Simulation summary

| Crystal | Symmetry | System | lab value | Functional | Remark | Result |
|---|---|---|---|---|---|---|
| cubic Rb2MnF6 | - | (111)-plane biaxial strain: +1.6% | - | HSEsol | - | largest local magnetic moment (spin contribution) 2.896 Bohr magnetons |
| vacancy-ordered double perovskite Cs2SnCl6 | - | - | volume 30.77 Å³/atom (diffraction) | r²SCAN | - | atomic volume 31.8 A^3/atom |
| tetragonal Cr2CN | #123 | - | - | GGA-PBE | - | atomic volume 8.7 A^3/atom |
| Ti2GeO6 | C222 | - | - | DFT-LDA | - | calculated Eg 3.72 eV |
| SnSe | - | 2D slab, with the lattice vectors of GeSe | - | HSE | - | ionisation energy 4.38 eV |
| tetragonal perovskite BaTiO3 | - | (001) biaxial strain, ε∥ = +2%, ε⊥ = 0 | unstrained BaTiO3 (perovskite, P4mm): band gap 3.3 eV (approximate) | GGA-PBEsol | - | calculated Eg 1.74 eV |
| 10H-ZnS | #186 | at 3 GPa | ZnS (zincblende, F-43m) at ambient pressure: band gap 3.68 eV (300 K) | PBEsol0 | - | calculated Eg^dir 3.983 eV |
| Ba3HfTi2O9 | P4/mmm | - | - | SCAN | - | electron effective mass m* 0.69 m0 |
| trigonal ordered CuIn0.5Ga0.5O2 | #164 | - | - | DFT-LDA | without LO-TO splitting | highest Γ-point phonon frequency 755 1/cm |
| monoclinic ordered Sn0.5Si0.5O2 | #4 | (010)-plane biaxial strain: +0.5% | - | rigid-ion Morse (force field) | doubtful: it relaxed to a cell whose proportions differ from the given one's by over 8% | atomic volume 14.7 A^3/atom |
| TaNiAl2 | I4/mmm | at 6 GPa | - | GGA-PBEsol | - | volumetric change -3.506 % |
| 2H-SnS2 | P-3m1 | - | smallest direct gap 2.88 eV (CdI2 type, single crystal, forbidden direct transitions, optical absorption) | revPBE+D3(BJ) | - | calculated Eg^dir 1.224 eV |
| monoclinic ordered Hf0.25Ti0.5Zr0.25N | #10 | - | - | AM05 | - | E_f -2.05 eV per atom |
| hexagonal BaCu | #194 | (11-20)-plane biaxial strain: +2.4% | - | PET-MAD-S 1.6 (machine-learned potential) | - | strain energy 4.436 meV atom⁻¹; mean biaxial stress (tension positive) 0.831 GPa |
| HAlO2 | - | 2D slab, in-plane uniaxial ε = +2.4%, ⊥ shortest lattice translation | - | revPBE | - | reciprocal of the direction-averaged inverse hole effective mass 0.781 m0; strain energy 3.325 meV atom⁻¹; uniaxial membrane stress (negative in compression) 3.166 N/m |
| KLiTa2O6 | C2 | +2% biaxial strain in the (010) plane | - | GGA-PBEsol | - | electron effective mass m* 1.88 m0 |
| orthorhombic ordered RuZr0.5Ti0.5N2 | #65 | at 2 GPa | - | GGA-PBEsol | - | atomic volume 10.0 A^3/atom |
| Bi2FeScO6 | R3 | on the lattice of Bi2FeAlO6 | - | LDA+U | - | largest local magnetic moment (spin contribution) 4.100 Bohr magnetons |
| orthorhombic ordered Rb0.5K0.5AlH4 | #65 | - | - | GGA-PBEsol | - | calculated Eg 2.13 eV |
| rhombohedral CuBiO2 | #166 | - | - | MACE-MPA-0 (machine-learned potential) | - | elastic modulus C11 89.19 GPa; elastic modulus C12 202.8 GPa; elastic modulus C13 76.52 GPa; elastic modulus C33 76.65 GPa; elastic modulus C44 -69.95 GPa |
| W2Se3S | R3m | - | - | r²SCAN | doubtful: it includes the strain energy of another functional's geometry | energy per atom referenced to the Cm atomic arrangement 0.362 meV atom⁻¹ |
| tetragonal BaLaInO4 | #107 | - | - | GGA-PBEsol | - | atomic volume 15.9 A^3/atom |
| trigonal Ir3Ag2Cu | #156 | - | - | PET-OMat-S (machine-learned potential) | without LO-TO splitting | highest Γ-point phonon frequency 215 1/cm |
| monoclinic MoSn2S6 | #12 | [100] axis strained uniaxially by +2% | - | rev-vdW-DF2 | - | longest Sn–neighbour distance in the first coordination sphere 2.661 Å; mean strain normal to the load axis -0.684 % |
| tetragonal Fe4Co3Ni | #123 | - | - | EAM (force field) | - | arithmetic mean of the Voigt and Reuss shear moduli 61.30 GPa; aggregate Young's modulus Y (VRH) 164.4 GPa; elastic modulus C11 199.4 GPa; elastic modulus C12 158.6 GPa; elastic modulus C13 158.4 GPa; elastic modulus C33 199.2 GPa |
| fcc Pd | - | - | - | LDA+SOC | - | average DOS within approximately ±0.2 eV of the Fermi level 2.065 states/eV per atom; average Fermi velocity 2.933 10⁵ m/s |
| orthorhombic NbMo | #65 | under +1.8% shear between [010] and [001] | - | GGA-PBE | - | calculated Eg 0.00 eV |
| rhombohedral ordered In0.2Ga0.8P0.8Sb0.2 | #160 | [0001] axis strained uniaxially by +1% | - | GGA-PBEsol | - | atomic volume 22.9 A^3/atom |
| trigonal Zn3CTe | #156 | - | - | GGA-PBEsol | - | atomic volume 16.2 A^3/atom |
| orthorhombic TaSbO5 | #38 | - | - | LDA+U | - | calculated Eg^dir 1.525 eV |
| trigonal ordered Cd0.5Zn0.5O | #156 | [0001] axis strained uniaxially by -3% | - | GGA-PBEsol | - | atomic volume 13.9 A^3/atom |
| GdSeS | P4/nmm | - | - | GGA-PBE | doubtful | average DOS within approximately ±0.2 eV of the Fermi level 0.351 states/eV per atom; spin polarization near the Fermi level -50.73 % |